beta-magnesium arsenide by r²SCAN => volume per atom 21 Å³/atom; vs experiment: Mg3As2 (Pn-3m): volume = 22.70 Å³/atom (diffraction)
Bi2Au3K3 (space group I-43m) by r2SCAN+rVV10 => volume per atom 30 Å³/atom
HBO2 (space group Pmn21) by HSE => volume per atom 7 Å³/atom; vs experiment: HBO2 (P21/c): volume = 8.87 Å³/atom (diffraction)
potassium azide (space group Pnnm) by PBE0 => volume per atom 20 Å³/atom; vs experiment: KN3 (I4/mcm): volume = 16.62 Å³/atom (diffraction)
Cd2Li3CsTe4 (space group I-4m2) by r²SCAN => volume per atom 31 Å³/atom
AuLuOSe (space group Cmme) by vdW-DF-cx => volume per atom 18 Å³/atom
AlScBC (space group P-3m1) by r²SCAN => volume per atom 11 Å³/atom
Sn2MnF6 (space group P2_1/c) by GGA-PBEsol => volume per atom 18 Å³/atom